Calculated properties

Bi2O2Se (I4/mmm), on the r2SCAN structure; r²SCAN with independent particles and G0W0's gap; electronic dielectric constant: 10.2; vs measured: electronic permittivity = 13.3 (single crystal, in the basal plane, infrared reflectivity fit)
orthorhombic copper germanate (Pmma); PBE+D3; electronic dielectric constant: 5.65; vs measured: electronic permittivity = 3 (along y, axis labelled y in source)